r²SCAN+rVV10 predicts that Cs6Cu3Cl10 [Fmmm] has an energy of formation of -1.74 eV per atom.

DFT-r2SCAN gives LuYCo2Ge4 [Pmma] a calculated band gap of 0.00 eV.

DFT-r2SCAN predicts that wurtz-stannite Li2CdSiS4 has an electronic permittivity by r2SCAN of 4.37.

r²SCAN+rVV10 predicts that anticotunnite cesium sulfide has a density of 4.23 g/cm³, an energy above competing phases of -170 meV/atom and a cohesive energy of 2.82 eV/atom. Measurements on it find a density of 4.15 g/cm³ (pycnometric) and a cohesive energy of 191 kcal/mol (298 K).

r²SCAN+rVV10 predicts that CsAuCl3 [P21] (spin polarisation off) has a volume of 32.4 Å³ per atom. As measured, CsAuCl3 (Fm-3m) has a volume of 28.61 Å³/atom (diffraction).

DFT-r2SCAN gives CaSi2CN2 [Cm] a bulk modulus of 192 GPa.

DFT-HSE06 gives orthorhombic SiSe2 [Ibam] a calculated band gap of 2.63 eV. In the lab, SiSe2 (phase not stated) shows a band gap of 2.4 eV.

a learned potential, in random cells that it relaxed and DFT didn't gives YScPt2 [Pmmn] (pair: Sc Y) an ordering energy by a learned potential, in cells that it relaxed and DFT didn't of -4 meV per atom.

DFT-r2SCAN predicts that Pr2Fe2O3S2 [I4/mmm] has a density of 5.83 g/cm³.

DFT-r2SCAN predicts that Na5FeS4 [P21/m] has a density of 2.25 g/cm³, an energy above competing phases of 22 meV/atom and a cohesive energy of 3.33 eV/atom.

r²SCAN+U+rVV10 predicts that SrCrO2 [Cmcm] has a calculated least direct gap of 2.02 eV.

r²SCAN+rVV10 gives Rb5I3BrCl [R3m] a volume of 43.9 Å³ per atom.

DFT-r2SCAN predicts that UFeGa [P-62m] has a net moment of 0.18 μB per atom.

DFT-PBE gives Li5Cr2As4 [I-4] an energy of formation of -0.41 eV per atom.

r²SCAN+rVV10 gives YCu2Br6 [C2/m] a density of 4.74 g/cm³, an energy above competing phases of 44 meV/atom, a cohesive energy of 3.52 eV/atom and a states at Fermi level of 0.44 per eV per atom.

PBE0 gives KPbF3 [R3c] a calculated band gap of 5.94 eV.